Calculated properties

* tetragonal Cs2PdF4 (cesium palladium fluoride) (I4/mmm, no. 139): r²SCAN volume 20.1 Å³ per atom
* rhombohedral Bi3AlO6 (bismuth aluminum oxide) (R3, no. 146): r2SCAN+rVV10 volume 13.9 Å³ per atom
* monoclinic NaTaS3 (sodium tantalum sulfide) (C2/m, no. 12): r²SCAN volume 18.8 Å³ per atom
* Rb3Mn4Fe2Sb6 (C2/m): r²SCAN volume 29.3 Å³ per atom
* hexagonal Th7Si3 (thorium silicide) (P6_3mc, no. 186): r²SCAN volume 28.4 Å³ per atom
* tetragonal La3Re2N7 (lanthanum rhenium nitride) (I4/mmm, no. 139): r²SCAN volume 14.4 Å³ per atom
* tetragonal Rb2SbCl6 (I4_1/amd, no. 141): HSEsol volume 29.7 Å³ per atom; vs experimental value: Rb2SbCl6 (Fm-3m): volume 28.96 Å³/atom (293 K, diffraction)
* monoclinic Na-Zn-Sn compound Na2ZnSn5 (C2, no. 5): r²SCAN volume 28.4 Å³ per atom
* cubic CsB6 (cesium boride) (Pm-3m, no. 221): PBE volume 11.8 Å³ per atom
* Rb2LiBaCl5 (I4/mcm): PBE volume 28.6 Å³ per atom